DFT results

Q: What does r2SCAN meta-GGA give for Tm2RuB6 [Pbam]?
A: The field gradient Vzz (Ru) is -3.13 ×10²¹ V/m², the field gradient's asymmetry (Ru) is 0.09, the quadrupole coupling size (Ru) is 34.9 MHz and the highest NQR line (Ru) is 10.4 MHz.

Task: estimate the r2SCAN meta-GGA result for Hf₄FeCo [I422, no. 97].
Answer: plasma frequency 2.40 eV, rms Fermi velocity 2.38 ×10⁵ m/s, resistivity times mean free path 23.3 ×10⁻¹⁶ Ω m², lowest plasma frequency 2.26 eV, highest plasma frequency 2.47 eV and resistivity times mean free path along best axis 23.3 ×10⁻¹⁶ Ω m²

Q: What does r2SCAN meta-GGA give for Ni₄GaGe₃ [Pmc2₁, no. 26]?
A: The states at the Fermi level per eV per atom of its element (Ni 3d) is 0.47, the states at the Fermi level per eV per atom of its element (Ga 4s) is 0.041, the states at the Fermi level per eV per atom of its element (Ga 4p) is 0.23, the states at the Fermi level per eV per atom of its element (Ge 4s) is 0.045 and the states at the Fermi level per eV per atom of its element (Ge 4p) is 0.26.

Task: estimate the r2SCAN meta-GGA result for PdZnInGa [Cm, no. 8].
Answer: mean Bader charge (Pd) -0.71 e, mean Bader charge (Zn) 0.13 e, mean Bader charge (In) 0.41 e and mean Bader charge (Ga) 0.17 e

Task: estimate the r2SCAN meta-GGA result for MnPt₂Zn₈ [Immm, no. 71].
Answer: shear modulus 32.4 GPa, Young's modulus 89.1 GPa, Poisson ratio 0.37, density 10.1 g/cm³, hydrostatic bulk modulus 116 GPa and universal anisotropy index 6.7

Task: estimate the r2SCAN+rVV10 result for Cs4Bi2CuCl12 [C2/m].
Answer: volume 30 Å³/atom

Task: estimate the r2SCAN+rVV10 result for C₁₉H₁₈OS [P1̄, no. 2].
Answer: field gradient Vzz (O) 13.9 ×10²¹ V/m², field gradient's asymmetry (O) 0.20, quadrupole coupling size (O) 8.61 MHz, highest NQR line (O) 2.56 MHz, field gradient Vzz (S) -24.6 ×10²¹ V/m² and field gradient's asymmetry (S) 0.73

Q: What does r2SCAN meta-GGA give for KYP₂O₆ [C2/c, no. 15]?
A: The electron mass (at 6° from the normal to the ab plane) is 0.78 m_e, the electron mass (along b) is 1.1 m_e and the electron mass (at 6° from a) is 1.8 m_e.

Q: What does r2SCAN meta-GGA give for Cu2FeGa [P4/mmm]?
A: The absorption of a small sphere in water (400 to 700 nm) is 13 μm²/μm³ and the absorption of a small sphere in water (700 to 1350 nm) is 3.4 μm²/μm³.

Task: estimate the r2SCAN+rVV10 result for Ba₂Pd₃InSb₄ [P4̄m2, no. 115].
Answer: quadrupole coupling size (In) 96.3 MHz and highest NQR line (In) 16.1 MHz

Task: estimate the r2SCAN meta-GGA result for ZrGa₂Al₃ [C2/c, no. 15] (remark: elastically unstable).
Answer: density 5.09 g/cm³

Q: What does r2SCAN meta-GGA give for 119Sn Mössbauer spectroscopy of Ba₂Ag₃Sn₆ [P6̄2m, no. 189]?
A: The mean isomer shift against CaSnO3 or SnO2 is 2.32 mm/s.

Q: What does r2SCAN meta-GGA give for NbFeP [Pnma, no. 62]?
A: The mean interband ε2 from 800 to 2500 nm is 35.

Task: estimate the r2SCAN meta-GGA result for MnRuRhSb [F-43m].
Answer: magnetic moment 1.3 μB/atom

Task: estimate the r2SCAN meta-GGA result for Gd₂CI [P6₃/mmc, no. 194].
Answer: volume 24 Å³/atom

Task: estimate the r2SCAN meta-GGA result for η-carbide Mo₃Mn₃C.
Answer: magnetic moment 0.4 μB/atom

Q: What does r2SCAN meta-GGA give for Ba₂RhAg₂ [C2/m, no. 12]?
A: The states at the Fermi level per eV per atom of its element (Ba 5d) is 0.54, the states at the Fermi level per eV per atom of its element (Rh 4d) is 0.42 and the states at the Fermi level per eV per atom of its element (Ag 4d) is 0.039.

Q: What does r2SCAN meta-GGA give for CaHg(CO₃)₂ [R3̄, no. 148]?
A: The formation energy is -1.7 eV/atom.

Q: What does r2SCAN+rVV10 give for Sr₆AsP₂N [P2₁/c, no. 14]?
A: The mean Bader charge (Sr) is 1.37 e, the mean Bader charge (As) is -2.03 e, the mean Bader charge (P) is -2.08 e and the mean Bader charge (N) is -2.05 e.

Q: What does r2SCAN meta-GGA give for CuCd₂InS₄ [I4̄2m, no. 121]?
A: The bulk over shear modulus is 3.12, the longitudinal sound speed is 4.46 km/s, the transverse sound speed is 2.11 km/s, the mean sound speed is 2.38 km/s, the Debye temperature is 248 K and the minimum lattice thermal conductivity is 0.59 W/(m K).

Q: What does r2SCAN meta-GGA give for CaLaRh₂In₄ [Amm2, no. 38]?
A: The colour CIELAB (L*) is 74, the colour CIELAB (a*) is 4, the colour CIELAB (b*) is -1 and the colour CIELAB (C*) is 4.

Task: estimate the r2SCAN meta-GGA result for Cu₄SnS₄ [P2₁/c, no. 14].
Answer: volume 19 Å³/atom
In the lab, it shows a volume of 18.66 Å³/atom (170 K, diffraction).

Q: What does r2SCAN+U give for Na₂Co(HPO₃)₂ [P2₁2₁2₁, no. 19]?
A: The field gradient Vzz (Co) is 8.93 ×10²¹ V/m², the field gradient's asymmetry (Co) is 0.62, the quadrupole coupling size (Co) is 90.7 MHz and the highest NQR line (Co) is 18.6 MHz.

Task: estimate the r2SCAN meta-GGA result for Sr₄Pd₃Sn [Pmm2, no. 25].
Answer: field gradient Vzz (Sn) 8.16 ×10²¹ V/m² and field gradient's asymmetry (Sn) 0.82